Computed values

At the AM05 level, TaNi3Cu3Ga (Pmmm) (at 4 GPa) shows an electronic density of states near the Fermi level (within about 0.2 eV) of 0.917 states/eV per atom.
At the r²SCAN level, SnGeS3Se (P1) shows a ΔEf of -0.4 eV atom⁻¹.
At the MACE-MPA-0 (machine-learned potential) level, ordered Si0.125Ge0.875 (P-43m) (+2% biaxial strain in the (110) plane, other dimensions held) shows a softest optical mode frequency at q = 0 (negative if unstable) of 80.65 cm⁻¹.
According to GGA-PBE, GeSi11 (Cm) has a bulk modulus of 86 GPa.
According to GGA-PBE, Nb2CrFeCo8 (P63mc) has a V/N of 12 Å^3/atom.
At the GGA-PBE level, CdHgZn2Te4 (Cm) shows a directionally averaged hole effective mass (harmonic mean) of 0.110 m_0.
According to MACE-MPA-0 (machine-learned potential), Ba2HfTe4 (I4/mmm) has an elastic stiffness constant C44 of 13.28 GPa, a ν_VRH of 0.306, a polycrystalline longitudinal sound velocity of 3.259 km/s, a polycrystalline transverse sound velocity of 1.722 km/s and an elastic-constant Debye temperature TD of 169.6 K.
At the BLYP level, NaNbO2S (P4/mmm) (remark: doubtful) shows a directionally averaged hole effective mass (harmonic mean) of 0.411 m_0.
According to PET-MAD-S 1.6+D3(BJ) (machine-learned potential), In3Ga2AlN6 (P3m1) (-0.5% uniaxial strain along [0001]) has a V/N of 13 Å^3/atom.
According to PW91, vacancy-ordered double perovskite Rb2SnCl6 has a computed bandgap of 2.5 eV. Measurements on it find an optical gap of 4.42 eV (powder, diffuse reflectance).
According to PBE+D3(BJ), ordered W0.5Mo0.5S2 (R3m) (+2% biaxial strain in the (0001) plane) has a directionally averaged hole effective mass (harmonic mean) of 0.576 m_0, a total energy per atom referenced to zero strain of 11.55 meV per atom and an average in-plane normal stress (+ tensile, − compressive) of 5.417 GPa.
At the GGA-PBEsol level, Pb2HfSnO6 (P4/mmm) shows a density of 9.754 g/cm3, a mean nearest-neighbour (NN) spacing of 2.206 Å, an a of 4.110 Å, a cell length c of 8.141 Å and an average Pb-site bond length (12 nearest neighbors) of 2.897 Å.
At the LDA level, Ba2AgSb (Fm-3m) (+1% biaxial strain in the (110) plane) shows a total energy per atom referenced to zero strain of 1.270 meV per atom and an average in-plane normal stress (+ tensile, − compressive) of 0.664 GPa.
According to HSE06@PBE, a two-dimensional (2D) nanosheet of Ge4NH4Br has a computed minimum direct band gap of 2.054 eV.
According to SevenNet-l3i5 (machine-learned potential), HfZrV2O8 (C222) has a V/N of 13 Å^3/atom.
At the SevenNet-l3i5 (machine-learned potential) level, YScTi2O7 (C2) (-2% uniaxial strain along [100]) shows a V/N of 14 Å^3/atom.
At the r²SCAN level, Ba3Ti2SnO9 (Cmmm) (-2.4% uniaxial strain along [100]) (remark: doubtful) shows a directionally averaged hole effective mass (harmonic mean) of 1.178 m_0.
According to PET-MAD-S 1.6 (machine-learned potential), Sr4AlNbO8 (C2/m) has a V/N of 14 Å^3/atom.
At the GGA-PBEsol level, cubic perovskite SrRuO3 shows a net spin moment of 0.3 μB/atom. In experiments on SrRuO3 (orthorhombic distorted perovskite (GdFeO3 type), Pnma), the saturation moment per atom is 0.28 μB (high-field magnetization).
At the revPBE level, alpha-Sn2P2O7 (P21/c) (remark: doubtful: it includes the strain energy of another functional's geometry) shows a ΔEf of -1.8 eV atom⁻¹.
At the GGA-PBEsol level, GaScO3 (Cm) (remark: doubtful) shows a directionally averaged hole effective mass (harmonic mean) of 2.071 m_0.
According to GGA-PBE, Si8C7Ge (Pm) (+2.25% uniaxial strain along [001], other dimensions held) has a mean nearest-neighbour (NN) spacing of 1.934 Å, a d_min(C–first shell) of 1.880 Å and a longest C bond length in the first coordination shell of 2.033 Å.
According to HSE, a two-dimensional (2D) nanosheet of CuI has a valence band maximum below the vacuum level of 5.5 eV.
At the r²SCAN level, RbKCa2F6 (Fm-3m) (+3% uniaxial strain along [001], other dimensions held) shows a conduction-band effective mass of 0.54 m_0.
At the MACE-MPA-0 (machine-learned potential) level, TiCrTe2 (P-3m1) (remark: doubtful: it relaxed to a cell whose proportions differ from the given one's by over 8%) shows an arithmetic mean of the Voigt and Reuss shear moduli of 24.96 GPa, a Hill-averaged Young's modulus of 66.55 GPa, an elastic stiffness constant C11 of 86.16 GPa, an elastic stiffness constant C12 of 51.63 GPa, an elastic stiffness constant C13 of 60.39 GPa and an elastic stiffness constant C33 of 80.99 GPa.
At the SevenNet-l3i5 (machine-learned potential) level, Nb2CoNiSi2 (R-3m) (remark: without LO-TO splitting) shows a top zone-centre optical mode of 354 cm⁻¹.
According to LDA, a sheet of MoSeTe (+4.8% biaxial strain in its plane) has a total energy per atom referenced to zero strain of 56.45 meV per atom and a mean normal membrane stress (tension positive) of 5.173 N/m.
At the PW91 level, cubic perovskite YAlO3 (remark: doubtful: it includes the strain energy of another functional's geometry) shows an E − E(R-3c) of 103.3 meV per atom.
According to GGA-PBEsol, Ba3Pb3Nb4S16 (C2/m) has an a of 17.73 Å, a cell length b of 6.810 Å, a cell length c of 12.32 Å, a density of 4.497 g/cm3, a mean nearest-neighbour (NN) spacing of 2.419 Å and a conventional unit cell angle β of 107.8 deg.
According to PET-OMat-S (machine-learned potential), NiWSi4 (F222) (remark: without LO-TO splitting) has a top zone-centre optical mode of 416 cm⁻¹.
At the r²SCAN level, Pt2Cu3Al5 (P4/mmm) shows a V/N of 14 Å^3/atom.
According to GGA-PBE, PbSi2 (C2/m) (-0.8% biaxial strain in the (001) plane) has an electronic density of states near the Fermi level (within about 0.2 eV) of 0.105 states/eV per atom, a total energy per atom referenced to zero strain of 1.137 meV per atom and an average in-plane normal stress (+ tensile, − compressive) of -0.835 GPa.